First-principles data

We ran HSE06 on CoNiAgCu [Pmm2] and found that its volume is 13.7 Å³/atom. We ran r²SCAN on Sr2Sn [Fm-3m] and found that its hole mass (harmonic mean over directions) is 0.568 m_e. When Al5PAs4 [I-4m2] is calculated with PET-OMAD-S (machine-learned potential), the formation energy is -0.46 eV/atom. We ran BLYP on Ti6AlSb2 [P-62m] (on the lattice of Ti6SnSb2) and found that its density of states within about 0.2 eV of the Fermi level is 0.521 states/eV per atom. We ran PBEsol+U on manganous sulfide [Cmc21] and found that its volume is 22.1 Å³/atom. Measurements on MnS (F-43m) find a volume of 21.95 Å³/atom (diffraction). When Ga2SeTe2 [Cc] (-1.5% biaxial strain in the (010) plane) is calculated with HSE06, the calculated band gap is 1.89 eV. Experiment gives unstrained Ga2SeTe2 (defect zincblende with ordered vacancy planes, F-43m) a band gap of 1.22 eV (optical transmission and reflectance). We ran PBEsol on MnCoIrSn [Pmmm] and found that its bulk modulus is 194 GPa. We ran PBEsol on Y2SiAlC [P4/mmm] (on the lattice of Y2GaAlC) and found that its density of states within about 0.2 eV of the Fermi level is 0.484 states/eV per atom. We ran r²SCAN+rVV10 on Sr4PtAu [P4/mmm] and found that its density of states within about 0.2 eV of the Fermi level is 0.621 states/eV per atom. When SrAgO2 [P4/mmm] is calculated with r²SCAN+D4, the volume is 14.7 Å³/atom. When Ge4S5Se3 [Pm] (on the lattice of Pt4S5Se3) is calculated with rVV10, the calculated band gap is 0.00 eV. When CsGaS2-mC16 [C2/c] is calculated with DD-r²SCANH, the calculated smallest direct gap is 5.531 eV. We ran PBEsol on Zn2AlBiO6 [R3] (remark: without LO-TO splitting) and found that its highest zone-center phonon is 601 cm-1. We ran r²SCAN on BaMg4La [F-43m] and found that its density of states within about 0.2 eV of the Fermi level is 0.876 states/eV per atom, its Drude plasma energy (mean over directions) is 3.023 eV and its resistivity times mean free path, ρλ (mean over directions) is 21.08 10⁻¹⁶ Ω m². When Cs3RbTe2 [P-4m2] (+0.75% biaxial strain in the (001) plane) is calculated with r²SCAN, the lowest optical phonon at the zone centre (negative if imaginary) is 37.05 cm⁻¹, the mean electronic relative permittivity is 3.265, the long-wavelength refractive index (mean over directions) is 1.807 and the birefringence (extraordinary less ordinary index) is -0.003. We ran PET-OMat-S (machine-learned potential) on In3GaAlN5 [R3m] (+1.5% biaxial strain in the (10-10) plane) (remark: without LO-TO splitting) and found that its highest zone-center phonon is 714 cm-1. We ran PBEsol on AuSb2 [Pnnm] and found that its lowest optical phonon at the zone centre (negative if imaginary) is 41.75 cm⁻¹. We ran optB86b-vdW on TaMo3Se7Te [P3m1] (remark: doubtful: it includes the strain energy of another functional's geometry) and found that its formation energy is -0.65 eV/atom. When LiGeF3 [R3m] is calculated with HSE06, the calculated band gap is 5.92 eV. When Ta2Ti3Ni [R-3m] is calculated with HSE06, the density of states within about 0.2 eV of the Fermi level is 0.445 states/eV per atom. We ran PBEsol on AlBN2 [P-4m2] and found that its density is 3.386 g/cm³, its mean distance to the nearest neighbour is 1.693 Å, its lattice constant a is 2.796 Å, its lattice constant c is 4.128 Å and its mean distance from the N site to its 2 nearest neighbours is 1.643 Å. When KNaO [P4/nmm] is calculated with r²SCAN+D3(BJ)-ATM, the static dielectric constant is 10.7. We ran r²SCAN on Co3IrGe4 [Pm] and found that its density is 10.16 g/cm³, its mean distance to the nearest neighbour is 2.357 Å, its lattice constant a is 5.460 Å, its lattice constant b is 3.173 Å, its lattice constant c is 6.220 Å and its β of the conventional cell is 90.47 °. When SnHg3Se2Te2 [Fmm2] (on the lattice of SnPb3Se2Te2) is calculated with PBEsol (remark: without LO-TO splitting), the highest zone-center phonon is 141 cm-1.